When 1T-TiS₂ is calculated with rSCAN (remark: doubtful: the gap is so narrow that the bands may be crossed or inverted), the theoretical lowest direct bandgap is 0.612 eV.
As measured, unstrained YN (Fm-3m) has a smallest direct gap of 1.45 eV (powder, optical absorption edge). We ran WC on rock salt YN in Fm3̄m (+1.12% shear deformation between [001] and [110]) (remark: doubtful: the gap is so narrow that the bands may be crossed or inverted) and found that its theoretical lowest direct bandgap is 0.481 eV.
We ran r²SCAN on rhombohedral SbInF₆ in R3̄ and found that its theoretical lowest direct bandgap is 3.908 eV.
We ran HSE06 on monoclinic SnGe₅S₃Te₃ in Cm and found that its theoretical lowest direct bandgap is 0.541 eV.
When orthorhombic AgS₂TaO₇ in Cmcm ((100)-plane biaxial strain: -1.6%) is calculated with HSE06+D3(BJ), the theoretical lowest direct bandgap is 3.544 eV.
As measured, unstrained Ge3Bi2Te6 (R-3m) has a band gap of 0.24 eV (0 K, intrinsic conductivity against temperature). We ran HSE06 on rhombohedral Ge₃Bi₂Te₆ in R3̄m (+5.4% shear deformation between [11̄00] and [0001]) and found that its theoretical lowest direct bandgap is 1.012 eV.
When triclinic C₄H₅N₃O₂ in P1 (P = 6 GPa) is calculated with HSE06+D3(BJ), the theoretical lowest direct bandgap is 3.104 eV.
When LaFCl2 in R3m (+1% uniaxial strain along [1-100]) is calculated with PBEsol+D3 (remark: doubtful: it relaxed to a cell whose proportions differ from the given one's by over 8%), the theoretical lowest direct bandgap is 4.070 eV.
When triclinic Pd₂TeSeS₂ in P1 ((001)-plane biaxial strain: -1%) is calculated with HSE06, the theoretical lowest direct bandgap is 1.731 eV.
We ran HSE06 on orthorhombic Sc₂Se₂Te in Immm ((001)-plane biaxial strain: +0.5%) and found that its theoretical lowest direct bandgap is 2.102 eV, its directional harmonic mean hole mass ⟨1/m_h*⟩⁻¹ is 0.253 mₑ, its strain energy per atom is 0.508 meV/atom and its average in-plane stress (σ_xx + σ_yy)/2 (tensile > 0) is 0.601 GPa.
We ran DD-r2SCANH on hexagonal Y₂CN₂O₂ in P6₃/mmc and found that its theoretical lowest direct bandgap is 6.062 eV.
When monoclinic C₆H₄BrNO in P2₁ is calculated with r2SCAN+D3(BJ)-ATM, the theoretical lowest direct bandgap is 0.941 eV.